r2SCAN+D3(BJ)-ATM run on cesium hexafluoroaurate [R-3], -3% biaxial strain parallel to (10-10) (remark: without LO-TO splitting) finished: highest zone-center phonon frequency = 628 cm-1; vs measured: unstrained CsAuF6 (R-3): highest zone-centre phonon = 640 cm⁻¹ (powder, infrared absorption)
DFT-PBEsol run on ZnCa₂NSb [P4/mmm] finished: elastic constant C33 = 137.6 GPa, elastic constant C44 = 61.26 GPa, Poisson's ratio (Hill average) = 0.219, longitudinal speed of sound in a polycrystal = 5.315 km/s, transverse speed of sound in a polycrystal = 3.189 km/s, elastic Debye temperature = 390.3 K